[r2SCAN+rVV10] orthorhombic MnNiF8 (Pmmn): largest local moment = 2.26 μB, Js = 0.00 T, min(E_non-FM) − EFM = -1 meV per magnetic atom
[r2SCAN+D4] monoclinic Lu2Te3 (lutetium sesquitelluride) (C2/m): net magnetization = 0.00 μB per atom
[r²SCAN] AlAs (aluminium arsenide): ρ = 3.70 g/cm3, cohesion energy = 3.86 eV atom⁻¹ [experiment: density = 3.731 g/cm³ (cubic, single crystal), cohesive energy = 3.78 eV per atom]
[r²SCAN] Cs2Pt(CN)4 (I4/mcm): ΔHf = -0.27 eV atom⁻¹
[HSE] tetragonal Sn2CdMgAs4 (I-4): calculated Eg^dir = 0.78 eV, calculated Eg^SOC = 0.69 eV
[r²SCAN] tetragonal SnTiNi2 (P4/mmm): cell volume per atom = 14.5 Å3/atom [experiment: SnTiNi2 (Fm-3m): volume = 14.11 Å³/atom (diffraction)]
[r²SCAN] EuZrSi2O7 (C2): cell volume per atom = 12.9 Å3/atom
[r²SCAN] cubic InCu6O8 (Fm-3m): net magnetization = 0.06 μB per atom
[a learned potential, on slabs that it relaxed and DFT didn't] siliceous ferrierite (silicon dioxide) (Immm): weighted surface energy ⟨γ⟩ from the Wulff construction (slabs optimised with an ML potential, not with DFT) = 1.54 J/m², area fraction of the dominant facet family in the Wulff shape (MLIP-relaxed slabs, no DFT relaxation) = 44 %, flatness of the equilibrium crystal shape from slabs relaxed with a machine-learning potential rather than DFT = 1.67, equilibrium morphology elongation (slabs optimised with an ML potential, not with DFT) = 1.01, ECS sphericity from MLFF-relaxed slabs without DFT relaxation = 0.85
[r²SCAN] Mn8CoNiPt6 (P42/mcm): cell volume per atom = 14.2 Å3/atom
[r2SCAN+rVV10] tetragonal GaHgS2Cl (I-4): net magnetization = 0.00 μB per atom
[r²SCAN] monoclinic Cd2SbBr2 (P21/c): net magnetization = 0.00 μB per atom
[r2SCAN+rVV10] orthorhombic Cd3Cs2S4 (Ccce): cell volume per atom = 29.0 Å3/atom
[r²SCAN] SrTi3O7 (P21/m): cell volume per atom = 12.2 Å3/atom
[r²SCAN] tetragonal Ir2BaC (P4/mmm): net magnetization = 0.00 μB per atom
[r²SCAN] triclinic Dy5MoB6O18 (P-1) (remark: 4f levels left out): calculated band gap Eg = 2.71 eV